First-principles data

compound & space group & system & method & V/N [Å³/atom] & experimental value \\
\hline
spinel Y2CdS4 & Fd-3m, #227 & -3% biaxial strain in the (001) plane & LDA & 23.4 & - \\
fluorite-type NiSi2 & - & - & PW91 & 13.5 & volume 13.17 Å³/atom (diffraction) \\